Simulation summary

LaSn2O6 in I-42m, no. 121 by LDA+U -> volume 14.1 Å³ per atom
Pt4CoZn3 in Fmmm, no. 69 by SevenNet-l3i5 (machine-learned potential) -> volume 14.4 Å³ per atom
MgInGa4O8 in F-43m, no. 216 by DFT-PBEsol -> volume 11.2 Å³ per atom
CaMgO6 in C2, no. 5 by DFT-r2SCAN -> volume 10.6 Å³ per atom
Ba8Zn4N4SbAs2P in Cm by PET-OMat-S (machine-learned potential) -> volume 27.4 Å³ per atom
ScTi7As8 in Cm, no. 8 by DFT-r2SCAN -> volume 17.7 Å³ per atom
La4NP2Bi in Cmcm, no. 63 by DFT-PBEsol -> volume 27.9 Å³ per atom
Au2Ag3 in C2/m, no. 12 by DFT-r2SCAN -> volume 17.4 Å³ per atom
Mg2Ga2AlVS6Se2 in Cm, no. 8 by DFT-r2SCAN -> volume 23.1 Å³ per atom
K2NaCdF6 in I4/m, no. 87 by DFT-r2SCAN -> volume 15.6 Å³ per atom
ordered In0.8Ga0.2P in I-4, no. 82 by DFT-HSE06 -> volume 24.5 Å³ per atom
MoCo4 in C2/m, no. 12 by DFT-PBEsol -> volume 11.1 Å³ per atom
Rb2SnBr5Cl in I4mm by DFT-r2SCAN -> volume 33.8 Å³ per atom
Al3N2As in Cmc2_1, no. 36 by DFT-r2SCAN -> volume 13.4 Å³ per atom
Cu2InGa5P4S4 in I-42m, no. 121 by DFT-PBEsol -> volume 19.7 Å³ per atom
InAl5Sb2As4 in Pm, no. 6 by DFT (LDA) -> volume 25.1 Å³ per atom
MgLa2HfO6 in R-3, no. 148 by SevenNet-l3i5 (machine-learned potential) -> volume 13.3 Å³ per atom
Hf4CuZn in P4/mcc by PET-OMat-S (machine-learned potential) -> volume 19.0 Å³ per atom
InGaAl3Sb5 in R3m, no. 160 by MACE-MPA-0 (machine-learned potential) -> volume 31.0 Å³ per atom
ordered In0.5Ga0.5P in P3m1, no. 156 by PET-OMat-S (machine-learned potential) -> volume 23.6 Å³ per atom
Co3Cu5 in R-3m, no. 166 by DFT-r2SCAN -> volume 11.3 Å³ per atom
Cs2PdH4 in P42/mnm by MACE-MPA-0 (machine-learned potential) -> volume 24.7 Å³ per atom
HfZrAg in P4/mmm by DFT-PBEsol -> volume 20.2 Å³ per atom
Li3SbO4 in P2/c, no. 13 by SevenNet-l3i5 (machine-learned potential) -> volume 9.9 Å³ per atom [observed: volume = 9.49 Å³/atom (293 K, diffraction)]
AgSn2Bi in Cmcm, no. 63 by PET-OMat-S (machine-learned potential) -> volume 26.6 Å³ per atom
CaLaPdCu in Pm, no. 6 by PET-OMat-S (machine-learned potential) -> volume 24.7 Å³ per atom
MnCo2Ni4 in Cm by PET-OMat-S (machine-learned potential) -> volume 10.8 Å³ per atom
W5Mo4 in C2/m, no. 12 by DFT-PBEsol -> volume 15.5 Å³ per atom
ScNiAl in P-62m, no. 189 by DFT-PBEsol -> volume 15.5 Å³ per atom
Hf3S3Se2Te in Cm, no. 8 by HSE06+D3 -> volume 25.3 Å³ per atom
Ni3B in Cmcm, no. 63 by DFT-PBEsol -> volume 9.1 Å³ per atom [observed: Ni3B (Pnma): volume = 9.48 Å³/atom (293 K, diffraction)]
Sr2Pt2InSn3 in Cm by PET-MAD-S 1.6 (machine-learned potential) -> volume 25.1 Å³ per atom